Crystal	Space group	Theory	V/N [Å³/atom]	experiment
α-Zn₃P₂	-	optB86b-vdW	18	volume = 18.59 Å³/atom (diffraction)
GaSb	-	PBEsol, at 300 K with vibrations, on the crystal relaxed again in that	29	-
Fe3Si	Fm-3m	revPBE	11	volume = 11.24 Å³/atom (diffraction)
BaMnO₃	P6₃mc	BEEF-vdW	14	BaMnO3 (P63/mmc): volume = 13.54 Å³/atom (diffraction)